First-principles data

Pt2CoNiSi4 (#6) | MACE-MPA-0 (machine-learned potential) | volume 14 Å³ per atom
ordered Zr0.75Ti0.25Zn2 (#160) | CHGNet 0.3.0 (machine-learned potential) | volume 17 Å³ per atom
Zn6S5Se (#156) | HSE06@PBE | computed smallest direct gap 2.760 eV
VNbO4 (P-4m2) | DFT-PBEsol | density 5.865 g/cm³ | mean distance to the nearest neighbour 1.963 Å | lattice constant a 3.419 Å | lattice constant c 5.034 Å | mean distance from the V site to its 4 nearest neighbours 1.971 Å
SnSeS, 2D sheet, +1.5% in-plane biaxial strain | RPBE | energy relative to the unstrained cell 4.136 meV/atom | mean in-plane stress, positive in tension 1.051 N/m
ordered PbGe0.5Si0.5O4 (#6) | MACE-MPA-0 (machine-learned potential) (remark: without LO-TO splitting) | highest zone-center phonon 731 cm⁻¹
KCu3O2 (#166) | r²SCAN+D4 | electron effective mass 1.17 electron masses
Nb2Fe3Si (#164) | DFT-PBE | volume 13 Å³ per atom
Cd4HfSnO8 (#10) | SevenNet-l3i5 (machine-learned potential) | formation energy -1.7 eV per atom
vacancy-ordered double perovskite Cs2SnCl6 (#225), +2.4% equibiaxial strain in (001), other strain components zero | vdW-DF-cx | computed smallest direct gap 2.245 eV; vs experiment: unstrained Cs2SnCl6 (vacancy-ordered double perovskite, Fm-3m): band gap 3.9 eV
GaB3N3Sb (Cm) | PBE+D3(BJ) | mean distance from the Sb site to its 3 nearest neighbours 2.352 Å
SnS2, 2D sheet | DFT-PBE | mean in-plane Young's modulus of the sheet 65.91 N/m
NaLaBiI (#123) | DFT-r2SCAN (remark: doubtful: the gap is so narrow that the bands may be inverted) | hole mass (harmonic mean over directions) 0.131 m_e
VNBr, 2D sheet | DFT-PBEsol (remark: doubtful) | work function 5.5 eV
chalcopyrite CuGaSe2, uniaxial strain ε = +0.5% along [110] | revPBE+D3(BJ) | volume 22 Å³ per atom; vs experiment: unstrained CuGaSe2 (I-42d): volume 21.76 Å³/atom (293 K, diffraction)
PbSi11 (#156) | GFN1-xTB (tight binding) | elastic constant C33 133.4 GPa | elastic constant C44 27.88 GPa
Rb3BiCl6 (#225) | DFT-r2SCAN | computed band gap 4.4 eV
Ni3Cu3Sn2 (Pmm2) | DFT-PBE | density of states within about 0.2 eV of the Fermi level 0.502 states/eV per atom
h-BN (#194), uniaxial strain ε = -2% along [1-100] | HSE06@PBE (remark: doubtful: the cell may not be fully relaxed) | computed band gap 4.9 eV; vs experiment: unstrained BN (hexagonal, P63/mmc): band gap 6.4 eV (approximate)
Na2HCl (#166), +2% biaxial strain parallel to (0001) | revTPSS | volume 19 Å³ per atom
B3 AlSb, +4.5% equibiaxial strain in (111), other strain components zero | DFT-PBEsol | mean distance to the nearest neighbour 2.712 Å | shortest distance from Sb to its first shell of neighbours 2.712 Å | longest distance from Sb to its first shell of neighbours 2.765 Å
Fe12Pt3Pd (#139), +2% strain along the [001] axis, no transverse cell relaxation | DFT-PBEsol | density of states within about 0.4 eV of the Fermi level 1.143 states/eV per atom | spin polarisation near the Fermi level -40.51 % | largest spin moment on one atom 2.696 μB | energy relative to the unstrained cell 2.995 meV/atom | uniaxial stress, positive in tension 3.721 GPa
TiNbAlC (P-3m1) | DFT-PBEsol | lattice constant a 3.065 Å | lattice constant c 13.78 Å | density 5.325 g/cm³ | mean distance to the nearest neighbour 2.315 Å
BaNCTeCl (#11), +2.4% biaxial strain parallel to (100) | DFT-PBE | energy relative to the unstrained cell 2.424 meV/atom | mean in-plane stress, positive in tension 0.618 GPa